DFT results

compound  space group  system  functional  remark  result  measured
SbCrO$_{3}$  P4mm  under 6 GPa pressure  PBEsol  -  largest local spin magnetic moment μ$_{spin}$ 2.641 Bohr magnetons  -
Mn$_{2}$IrSi$_{2}$  Pnnm  -  PBE  -  largest local spin magnetic moment μ$_{spin}$ 2.980 Bohr magnetons  -
RuCoNi  I4mm  -  PBEsol  doubtful  largest local spin magnetic moment μ$_{spin}$ 0.861 Bohr magnetons  -
Pb$_{2}$CoWS$_{6}$  Fm$\bar{3}$m  under 8 GPa pressure  PBE  -  largest local spin magnetic moment μ$_{spin}$ 0.838 Bohr magnetons  -
GeCo  Pm-3m  spins ferromagnetic  r2SCAN  -  largest local spin magnetic moment μ$_{spin}$ 1.001 Bohr magnetons  -
Bi$_{2}$TiFeO$_{6}$  Amm2  (001) plane strained biaxially by -1.5%  PBE  -  largest local spin magnetic moment μ$_{spin}$ 3.388 Bohr magnetons; strain energy E$_{s}$ 4.364 meV atom⁻¹; average in-plane stress (tensile positive) -2.827 GPa  -
CdMnSe2  Pm  +3% biaxial strain in the (100) plane  mBJ  -  largest local spin magnetic moment μ$_{spin}$ 4.274 Bohr magnetons  -
Mg$_{2}$FeIr$_{5}$C$_{2}$  P4/mbm  -  PBE  -  largest local spin magnetic moment μ$_{spin}$ 2.840 Bohr magnetons  -
K$_{2}$CoTe$_{2}$O$_{6}$  C2/m  -  PBE+U  -  largest local spin magnetic moment μ$_{spin}$ 2.740 Bohr magnetons  -
EuCd$_{2}$P$_{2}$  P$\bar{3}$m1  under 6 GPa pressure  PBEsol  -  largest local spin magnetic moment μ$_{spin}$ 6.549 Bohr magnetons  -
K3Fe2O4  Fdd2  -  r2SCAN  -  largest local spin magnetic moment μ$_{spin}$ 3.880 Bohr magnetons  -
CaVCl$_{5}$  C2/c  -  PBE  -  largest local spin magnetic moment μ$_{spin}$ 1.826 Bohr magnetons  -
VP$_{2}$O$_{7}$  P2$_{1}$/c  (001) plane strained biaxially by -0.8%  PBEsol  -  largest local spin magnetic moment μ$_{spin}$ 0.802 Bohr magnetons; strain energy E$_{s}$ 0.703 meV atom⁻¹; average in-plane stress (tensile positive) -1.102 GPa  -
KZnCrF$_{6}$  Imma  -  PBE+U  -  largest local spin magnetic moment μ$_{spin}$ 2.910 Bohr magnetons  -
NiN$_{2}$O$_{6}$  Pa$\bar{3}$  -  PBEsol  -  largest local spin magnetic moment μ$_{spin}$ 1.567 Bohr magnetons  -
MnI3O9  P21  -  r2SCAN  -  largest local spin magnetic moment μ$_{spin}$ 3.750 Bohr magnetons  -
W$_{3}$Fe$_{20}$C$_{6}$  Fm$\bar{3}$m  -  PBE  -  largest local spin magnetic moment μ$_{spin}$ 1.960 Bohr magnetons  -
Bi$_{2}$FeAlO$_{6}$  R3  (0001) in-plane biaxial strain of +1.5%, no out-of-plane cell relaxation  PBE  -  largest local spin magnetic moment μ$_{spin}$ 3.951 Bohr magnetons; strain energy E$_{s}$ 5.024 meV atom⁻¹; average in-plane stress (tensile positive) 4.622 GPa  -
Ba4AuVO6  Cmcm  -  r2SCAN  -  largest local spin magnetic moment μ$_{spin}$ 1.600 Bohr magnetons  -
Na$_{4}$AuVO$_{5}$  Cmcm  -  r2SCAN  -  largest local spin magnetic moment μ$_{spin}$ 0.970 Bohr magnetons  -
Mg$_{2}$Nb$_{2}$CrO$_{8}$  C2/c  -  r2SCAN  -  largest local spin magnetic moment μ$_{spin}$ 3.610 Bohr magnetons  -
Co$_{3}$MnFeSi$_{3}$  P$\bar{3}$1m  -  PBE  -  largest local spin magnetic moment μ$_{spin}$ 2.760 Bohr magnetons  -
ordered MnS$_{0.5}$Se$_{0.5}$  R$\bar{3}$m  (0001) in-plane biaxial strain of +4.5%, no out-of-plane cell relaxation  PBE  -  largest local spin magnetic moment μ$_{spin}$ 4.218 Bohr magnetons; strain energy E$_{s}$ 35.02 meV atom⁻¹; average in-plane stress (tensile positive) 6.354 GPa  -
rhombohedral BiFeO$_{3}$  R3c  uniaxial strain ε = +1% along [0001]  HSE03  not the ground state  largest local spin magnetic moment μ$_{spin}$ 4.218 Bohr magnetons  unstrained BiFeO3 (rhombohedrally distorted perovskite, R3c): ordered moment 4.11 μB (single crystal, for Fe)